First-principles data

Compound; Symmetry; Case; observed; Functional; Result
Zn3WN4; Pbca, orthorhombic; -; Zn3WN4 (Pmn21): band gap 4.0 eV (powder, diffuse reflectance); HSE06; "theoretical Eg (direct) 3.66 eV; theoretical Eg (with SOC) 3.66 eV"
KHgF3; Pnma, orthorhombic; -; -; r2SCAN; net magnetic moment μ 0.00 μB per atom
RbBa3NbO6; R-3c, rhombohedral; elements: metals; -; r2SCAN; formation energy of the most stable exchange antisite pair 0.38 eV
HfCl2(0001) surface; P63/mmc, hexagonal; -; -; HSE06, as a correction to r²SCAN+rVV10; "ionization energy (HSE06) 3.93 eV; depth of the HSE06 conduction band edge below the vacuum level at the most stable surface 2.61 eV"
VO; Pmmn, orthorhombic; -; -; HSE06; net magnetic moment μ 0.00 μB per atom
Ba2PaAs3; C2/m, monoclinic; -; -; r²SCAN+rVV10; net magnetic moment μ 0.00 μB per atom
GdBO3; C2/c; -; -; r2SCAN; E_f -3.31 eV atom⁻¹
AgTiO2F; Ima2, orthorhombic; -; -; r2SCAN; V/N 11.7 Å³ per atom
Bi11PtTa3MoO28(0 0 1) surface; P1, triclinic; -; -; r2SCAN; E_surf 0.62 J m-2
kagome Fe3Sn2(10-11) surface; -; -; -; r2SCAN; E_surf 1.06 J m-2
Sc8Zr28AuC32SCl6(0001) surface; P3m1, trigonal; slab: large; -; RPBE; hydrogen adsorption energy calculated with the RPBE functional -0.32 eV
ZrMnAl; Cmcm, orthorhombic; -; -; r2SCAN; net magnetic moment μ 0.14 μB per atom
TaPt9Sn2; P-3m1, trigonal; -; -; r2SCAN; theoretical band gap Eg 0.00 eV
Cs3Ge13Si4; Fd-3m, cubic; -; -; r2SCAN; E_f -0.02 eV atom⁻¹
BeCN2; Cmc21; -; -; r²SCAN+rVV10; "shear modulus 95 GPa; Young's modulus E 246 GPa"
LiAl6Sb6I; Pmn21; -; -; HSE06; theoretical band gap Eg 1.79 eV
Ce2ZnZr5N10(0 0 1) surface; Cm, monoclinic; -; -; r2SCAN; E_surf 1.39 J m-2
LaTi3NbN5; Cmc21, orthorhombic; -; -; r2SCAN; "shear modulus 112 GPa; Young's modulus E 280 GPa"
Fe17Al36; P4/mmm; no spin; -; r2SCAN; E_f -0.22 eV atom⁻¹
GeSb6; R-3m, rhombohedral; -; -; r²SCAN+rVV10; E_f 0.10 eV atom⁻¹
CsRbNa2HfO4; Ima2, orthorhombic; -; -; r²SCAN+rVV10; bulk modulus B 36 GPa
InHf4S8; F-43m, cubic; -; -; r2SCAN; V/N 22.6 Å³ per atom
V3W13SnBi(0 0 1) surface; I4mm, tetragonal; -; -; r2SCAN; E_surf 0.19 J m-2
Pb15Zr16PoO48; P1; -; -; r2SCAN; E_f -2.67 eV atom⁻¹